Computed values

* GaIn4Zn3Ba2 (space group P-4m2, tetragonal): r2SCAN Zn–In nearest-neighbor distance 2.73 Å, In–Ga nearest-neighbor distance 2.78 Å, Ba–In nearest-neighbor distance 3.59 Å
* C2H9B7Sb2 (space group Pna21, orthorhombic): r2SCAN+rVV10 mean atomic volume 10.9 Å^3/atom [experiment: volume = 11.20 Å³/atom (150 K, diffraction)]
* Ga8Ag3Mg3 (space group Immm, orthorhombic): r2SCAN mean atoms-in-molecules (AIM) basin volume for Mg 7.3 Å^3, mean atoms-in-molecules (AIM) basin volume for Ag 20.7 Å^3, mean atoms-in-molecules (AIM) basin volume for Ga 21.0 Å^3
* Pt3Sc2Ge2 (space group Pbam, orthorhombic): r2SCAN mean atoms-in-molecules (AIM) basin volume for Sc 10.8 Å^3, mean atoms-in-molecules (AIM) basin volume for Pt 22.1 Å^3, mean atoms-in-molecules (AIM) basin volume for Ge 14.9 Å^3